Simulation summary

At the EV93 level, SbNO (Cc) shows a calculated VBM–CBM gap of 1.59 eV.
According to HSE06+BSE, Ba2ZnO2Br2 (C2/m) has a binding energy E_bind of the lowest momentum-direct exciton of 0.695 eV and a refractive index n at 589 nm with electron-hole interaction of 2.059.
According to LAK, InLuP2O8 (I-4m2) has an E_form of -2.84 eV atom⁻¹.
According to WC, Pd2ZrO6 (P-31m) has a mh* (harmonic average over directions) of 1.394 m_0.
According to GGA-PBEsol, CuNiIr (I4mm) has a V/N of 12.1 Å3/atom.
At the DD-r2SCANH level, orthorhombic BaSi2 (Pnma) (+0.5% uniaxial strain along [001]) shows a calculated lowest direct bandgap of 1.572 eV. Measurements on BaSi2 (Pnma) find a smallest direct gap of 1.39 eV (film, 500 nm, 295 K, direct absorption edge from photocurrent spectrum).
According to GGA-PBEsol, Al2Sr2O5 (C2/m) (remark: doubtful) has a mh* (harmonic average over directions) of 2.126 m_0.
At the r²SCAN level, Ba2KSbO5 (Immm) shows a me* of 0.46 m_0.
According to r²SCAN, Sn2GePb5 (Pm) has an elastic-constant Debye temperature TD of 136.2 K.
According to SevenNet-l3i5 (machine-learned potential), Sc3InN4 (I4/mmm) (at 6 GPa) has a V/N of 11.6 Å3/atom.
According to r²SCAN, CoTaGe (P4/nmm) (+1.5% uniaxial deformation along [001], cell otherwise fixed) (remark: without LO-TO splitting) has an ω_max(Γ) of 318 cm⁻¹.
According to PET-OMAD-S (machine-learned potential), baddeleyite-type hafnium oxide ([001] axis strained uniaxially by +1%) has a V/N of 11.4 Å3/atom. Experimentally, unstrained HfO2 (P21/c) has a volume of 11.53 Å³/atom (diffraction).
At the GGA-PBEsol level, La4Zn4Ge2InSn (Imm2) shows an E_form of -0.59 eV atom⁻¹.
According to HSE, ZnAgCu2 (P4/mmm) has a frequency of the lowest Γ-point optical mode (negative values denote imaginary frequencies) of 118.4 cm⁻¹.
At the HSE level, Ga3Al3Co2Ti4 (I4/mmm) (remark: doubtful) shows an alloy formation enthalpy from the P4/mmm parent compounds Ti2CoAl3 and Ti2CoGa3 of -20.13 meV per atom.
According to PBEsol+D3(BJ), GaIn2P3 (P3m1) (biaxially strained by -0.75% in the (0001) plane) has a calculated VBM–CBM gap of 0.70 eV.
According to GGA-PBEsol, ZnMg5Te6 (P-31m) ([0001] axis strained uniaxially by +1%) has a frequency of the lowest Γ-point optical mode (negative values denote imaginary frequencies) of 54.42 cm⁻¹.
At the HSE level, Zn2AgSc (Fm-3m) shows a calculated VBM–CBM gap of 0.00 eV.
At the r2SCAN+rVV10 level, ZnCd2MgSO3 (Pm) ([010] axis strained uniaxially by +0.8%) shows a V/N of 15.6 Å3/atom.
According to r2SCAN+SOC, ZnY3Mg2 (P-3m1) has a near-Fermi-level density of states (DOS, window half-width ≈ 0.2 eV) of 1.031 states/eV per atom.
At the r²SCAN level, CoIrMnGe (F-43m) (P = 9 GPa) shows a near-Fermi-level density of states (DOS, window half-width ≈ 0.2 eV) of 0.236 states/eV per atom, a ⟨vF⟩ of 6.467 10⁵ m/s, a DOS spin polarization near EF of 90.34 % and a maximum spin magnetic moment on a single atom of 3.488 Bohr magnetons.
According to HISS+SOC, PbSnAu2Ag2O4 (C2) has a calculated VBM–CBM gap of 1.85 eV.
According to HSE, MoN (P63/mmc) has a near-Fermi-level density of states (DOS, window half-width ≈ 0.2 eV) of 0.275 states/eV per atom.
At the vdW-DF2 level, NiHg (Pm-3m) (biaxially strained by -0.75% in the (001) plane) shows a near-Fermi-level density of states (DOS, window half-width ≈ 0.2 eV) of 0.728 states/eV per atom, a ⟨vF⟩ of 4.762 10⁵ m/s, an elastic strain energy of 0.092 meV per atom and an average in-plane stress (σxx + σyy)/2 (tensile > 0) of -0.155 GPa.